crystal & symmetry & theory & result & experiment \\
\hline
AuNaSe2 & P2_1/c & PBE & calculated direct gap Eg^dir 1.06 eV & - \\
BiBaLi & P-6m2 & r2SCAN+rVV10 & calculated direct gap Eg^dir 0.75 eV & - \\
CuI & P-3m1 & HSE06 & calculated direct gap Eg^dir 2.95 eV & CuI (F-43m): band gap = 3.12 eV \\
tetragonal spinel Mn2CdO4 & - & r²SCAN & calculated direct gap Eg^dir 1.34 eV & - \\
Sn2BaF6 & P-3m1 & PBE & calculated direct gap Eg^dir 4.38 eV & - \\
LaBN2 & I4/mcm & HSE06 & calculated direct gap Eg^dir 2.62 eV; crystallographic density Dx 5.53 g/cc & - \\
K4Sr2SnAs4 & P63cm & HSE06 & calculated direct gap Eg^dir 1.18 eV & - \\
IrTe6Br3 & R-3c & HSE06 & calculated direct gap Eg^dir 1.81 eV & - \\
ordered PtBr0.5Cl1.5 & P2_1 & r2SCAN+D4 & calculated direct gap Eg^dir 1.42 eV & - \\
BaSiO3 & Pna2_1 & HSE06 & calculated direct gap Eg^dir 6.47 eV; crystallographic density Dx 4.37 g/cc; E_hull (compound itself excluded from the hull) 24 meV per atom & BaSiO3 (monoclinic): density = 4.4 g/cm³ \\
Bi2Ge2Te3Se2 & P-3m1 & HSE06 & calculated direct gap Eg^dir 1.10 eV & - \\
gahnite (Al2ZnO4) & - & PBE & calculated direct gap Eg^dir 3.86 eV & - \\
CrRbSe & P4/nmm & HSE06 & calculated direct gap Eg^dir 0.31 eV & - \\
TaHfLuO6 & P-1 & HSE06 & calculated direct gap Eg^dir 5.86 eV & - \\
SnKSb & P6_3mc & HSE06 & calculated direct gap Eg^dir 0.70 eV & - \\
Li3Ge2Si4N9 & P1 & r²SCAN & calculated direct gap Eg^dir 4.73 eV & - \\